Computed values

Compound	Space group	Functional	Average volume per atom [Å^3/atom]	expt.
Cs$_{16}$Hg$_{7}$SnI$_{8}$Br$_{24}$	Cm	HSEsol	42.9	-
olivine-type lithium tetrachlorozincate	-	r2SCAN+rVV10	19.9	volume 20.68 Å³/atom (diffraction)